compound & symmetry & functional & volume [Å³ per atom] & lab value \\
\hline
ZrSi2N4 & Pbam & r2SCAN & 10.5 & - \\
selenium dioxide (SeO2) & Ama2 & r2SCAN+rVV10 & 13.9 & SeO2 (P42/mbc): volume = 14.65 Å³/atom (173 K, diffraction) \\
Y2BiSe & P63/mmc & r2SCAN & 27.7 & - \\
ordered W0.5Mo0.5O2 & Cmmm & r2SCAN+U & 11.8 & - \\